Simulation summary

| crystal | space group | case | experimental value | theory | remark | result |
|---|---|---|---|---|---|---|
| Au3In3Ni4 | P2/m | - | - | DFT (PBEsol) | - | DOS near EF (about ±0.2 eV) 0.545 states/eV per atom; Voigt–Reuss–Hill shear modulus 38.38 GPa; Young's modulus E in the Hill approximation 105.1 GPa; Poisson's ratio (Voigt–Reuss–Hill average) 0.370; speed of sound (longitudinal, polycrystalline) 3.952 km/s; polycrystalline shear wave velocity 1.797 km/s |
| Au2C3S3 | P-1 | - | - | DFT (PBEsol) | doubtful: the result may have an error that comes from the set-up or the analysis | mean first-shell distance ⟨R⟩ for the Au site 2.439 Å |
| AlCuS2 | R3m | - | - | DFT (r2SCAN) | - | formation energy -0.86 eV atom⁻¹ |
| AgCaPb2Pd | I-4m2 | - | - | LAK | - | formation energy -0.14 eV atom⁻¹ |
| HfMg3Pd6Ti2 | Cmmm | - | - | MACE-MPA-0 (machine-learned potential) | - | formation energy -0.67 eV atom⁻¹ |
| Cu9MnNb2 | P4/mmm | - | - | PET-OMat-S (machine-learned potential) | not the ground state | bulk modulus K 139 GPa |
| Mg2HfO4 | C2/m | - | - | DFT (PBEsol) | - | calculated bandgap 3.80 eV |
| C6N6O3 | P21 | (001) plane strained biaxially by +2.25% | - | r2SCANh | - | calculated direct gap Eg,dir 3.779 eV |
| BiNiO3 | R3c | - | - | DFT (r2SCAN) | - | V/N 11.3 Å^3/atom |
| S2Sb2Se | R-3m | - | - | DFT (LDA) | doubtful | directional harmonic mean hole mass ⟨1/mh*⟩⁻¹ 0.390 m₀ |
| Ba2RuHgN | P4/mmm | - | - | hybrid DFT (HSE06) | - | bulk modulus K 60 GPa |
| MnO4Ti | P21/c | (001) plane strained biaxially by -2% | - | DFT (PBEsol) | doubtful | electron band mass 0.62 m₀ |
| B2SeSn4Te | P-6m2 | - | - | MS1 | - | formation energy 0.37 eV atom⁻¹ |
| MgRhSc2 | P4/mmm | - | - | mBEEF | - | formation energy -0.58 eV atom⁻¹ |
| rock-salt ClTl | - | +2% biaxial strain in (110), no Poisson relaxation | unstrained ClTl (Pm-3m): electronic permittivity = 4.76 (293 K), refractive index = 2.193 (single crystal) | GAM | - | lowest zone-centre optic mode frequency (negative when imaginary) 50.10 cm-1; ⟨ε∞⟩ 3.654; zero-frequency electronic refractive index (directional average) 1.911 |
| BiFS | P3m1 | - | - | r2SCAN+D3(BJ) | - | electron band mass 0.42 m₀ |